DFT results

rhombohedral Bi$_{2}$GeTe$_{4}$ (R3m) | rev-vdW-DF2 | formation energy: -0.2 eV per atom [measured: Bi2GeTe4 (alloy, R-3m): formation enthalpy -114 kJ/mol (quantitative DTA)]
hexagonal PdMgP (P$\bar{6}$2m) | r2SCAN | density: 5.74 g/cm³ | energy above competing phases: 44 meV/atom | cohesive energy: 3.73 eV/atom | states at Fermi level: 0.54 per eV per atom
rhombohedral AuLuO$_{2}$ (R$\bar{3}$m), temperature: 300 | Boltzmann equation in r2SCAN | mean lattice thermal conductivity in r2SCAN at 300 K: 7.4 W/(m K)
B2 ZnNd | PBEsol, at 300 K with vibrations | volume at 300 K with vibrations by PBEsol: 23.95 Å³ per atom [measured: volume 24.45 Å³/atom (diffraction)]
triclinic SnHg$_{3}$F$_{6}$ (P$\bar{1}$) | DD-r2SCANH with spin-orbit coupling | calculated band gap: 3.9 eV
monoclinic Nb$_{2}$BiYO$_{8}$ (C2) | r2SCAN | hydrostatic piezoelectric coefficient: 3.3 pC/N | least principal strain coefficient in a field along the polar axis: -7.4 pC/N | largest piezoelectric shear coefficient: 16.3 pC/N | largest coupling of a shear thickness vibration: 1.9 %
tetragonal TaRbOCl$_{4}$ (P4) | PBEsol | net magnetic moment: 0.0 μB per atom
orthorhombic Ti$_{15}$Nd$_{14}$O$_{39}$S$_{12}$ (Pmm2) | r2SCAN | static dielectric constant: 95
rhombohedral MoTaSc$_{2}$C$_{4}$ (R$\bar{3}$m) | r2SCAN | volume: 11 Å³ per atom
trigonal VPbO$_{4}$ (P$\bar{3}$) | r2SCAN | volume: 16 Å³ per atom
Sn5SiO4(PO4)2 (Iba2) | HSE06 | calculated band gap: 4.3 eV
orthorhombic NiMg$_{2}$Y (Cmcm) | r2SCAN | share of sunlight that a flat surface absorbs: 35 % | plasmonic quality −ε1/ε2 at 633 nm: 0.25 | reflectance at 633 nm: 61 % | transmittance of daylight through a film 10 nm thick: 21 % | contrast of the reflectance between polarisations at 633 nm: 3 points | ratio of the second-greatest to the greatest of the three principal plasma energies: 0.75
trigonal PbBa$_{2}$O$_{3}$ (P321) | r2SCAN+rVV10 | density: 7.21 g/cm³ | energy above competing phases: 108 meV/atom | cohesive energy: 4.94 eV/atom
Be7GeN6 (R-3m) | r2SCAN | net magnetic moment: 0.0 μB per atom
monoclinic PbGe$_{2}$O$_{5}$ (C2/c) | HSE06 | calculated least direct gap: 3.69 eV
BaPbF4 (P4/mmm) | r2SCAN (remark: without LO-TO splitting) | highest zone-center phonon frequency: 326 cm⁻¹